Calculated properties

* Na4BaS2Br2 (space group P4/mmm): GW (G0W0@PBE) calculated VBM–CBM gap 3.86 eV
* GdGa2AlO6 (space group R3), using the InGa2AlO6 cell parameters: HSE06 maximum local spin moment 6.840 μB
* ScFe6Al6 (space group Immm): PBE enthalpy of formation -0.40 eV per atom
* Mg4GeSiO8 (space group F-43m): PBE mean high-frequency relative permittivity 3.217, mean long-wavelength refractive index 1.794, double refraction (n_e − n_o) 0.000
* LiTi2N3 (space group Cmcm): PBEsol bulk elastic modulus 141 GPa
* PtPdGe2 (space group Pmn2_1), +2% uniaxial deformation along [100]: SevenNet-0 (machine-learned potential) V/N 16.7 Å3/atom
* MoReSe4 (space group P-6m2): PBE+D3(BJ) density of electronic states g(E) within roughly 0.2 eV on either side of the Fermi level 0.548 states/eV per atom
* CdZn2S3 (space group P3m1), -2.4% equibiaxial strain in (0001): LDA calculated VBM–CBM gap 1.34 eV
* Co2Cu3 (space group R-3m), -0.5% equibiaxial strain in (0001): PBE V/N 11.5 Å3/atom
* SnGe7 (space group R3), +2.4% biaxial strain in the (0001) plane: PBE out-of-plane strain ε_⊥ for the (0001) orientation -2.183 %
* SnNbSe2Te2 (space group P3m1): rev-vdW-DF2 V/N 27.7 Å3/atom
* ScSi2TaO8 (space group I-4): RPBE calculated smallest direct gap 3.548 eV
* CoCu2 (space group Fm-3m): PBEsol lowest Γ-point phonon frequency excluding acoustic modes (imaginary reported as negative) 175.4 cm⁻¹
* CsCl-type TiRu, +2.4% equibiaxial strain in (111): PBE density of electronic states g(E) within roughly 0.2 eV on either side of the Fermi level 0.277 states/eV per atom, average band velocity magnitude at E_F 6.089 10⁵ m/s, E(ε) − E(0) 15.02 meV per atom, average in-plane normal stress (+ tensile, − compressive) 7.428 GPa
* ScPb2NbO6 (space group Amm2), +2% (100) biaxial strain, out-of-plane dimension fixed: HSEsol calculated smallest direct gap 3.862 eV; vs measured: unstrained ScPb2NbO6 (alloy, Pm-3m): band gap 3.2 eV (optical absorption edge)
* PbSnO2 (space group P4mm): rev-vdW-DF2 calculated VBM–CBM gap 0.74 eV
* SnZn6O7 (space group Imm2): LDA calculated VBM–CBM gap 0.00 eV
* orthorhombic lithium magnesium nitride, -4.5% (100) biaxial strain, out-of-plane dimension fixed: PBEsol (remark: without LO-TO splitting) maximum zone-center phonon frequency (no LO-TO splitting) 682 cm⁻¹
* RuCuNi (space group I4mm): PET-OMat-S (machine-learned potential) V/N 12.2 Å3/atom
* WReS4, sheet: LDA work function 4.60 eV
* ordered Ta0.5Nb0.5C (space group P-6), -2.4% equibiaxial strain in (0001): PBEsol V/N 11.5 Å3/atom
* LaTiAl2O6 (space group I-42m), using the LaYAl2O6 cell parameters: PBE total magnetic moment per atom 0.10 μB per atom
* La2Ru6InSi3 (space group Pmm2), +3% [001] uniaxial strain, lateral dimensions fixed: PBEsol (remark: doubtful) maximum first-shell bond length around lanthanum 4.006 Å
* BeLa2Sb2Se (space group P-6m2): HSE06 calculated VBM–CBM gap 1.01 eV
* Co3InN (space group Pm-3m): rSCAN total magnetic moment per atom 0.65 μB per atom
* PdNiSi2 (space group Pmc2_1): PBEsol V/N 13.2 Å3/atom
* LaYCr2O6 (space group R3), +2% [0001] uniaxial strain, lateral dimensions fixed: PBE maximum local spin moment 2.638 μB, E(ε) − E(0) 0.631 meV per atom, uniaxial stress (tension positive) 1.899 GPa
* alpha-quartz germanium dioxide (space group P3_221), +1% equibiaxial strain in (0001): rigid-ion Morse (force field) V/N 17.0 Å3/atom; vs measured: unstrained GeO2 (P3221): volume 13.53 Å³/atom (diffraction)
* B2 MnNi (space group Pm-3m), +2.4% biaxial strain in the (110) plane: MEAM (force field) (remark: not the ground state) E(ε) − E(0) 8.650 meV per atom, average in-plane normal stress (+ tensile, − compressive) 4.613 GPa
* Hf6NbC4N3 (space group R3m): PBEsol density of electronic states g(E) within roughly 0.4 eV on either side of the Fermi level 0.216 states/eV per atom
* Sr2HfPbO6 (space group I4/m): r²SCAN average electron effective mass 0.41 m₀
* TlPbI2Br (space group P4/mmm), P = 6 GPa: PBEsol V/N 36.7 Å3/atom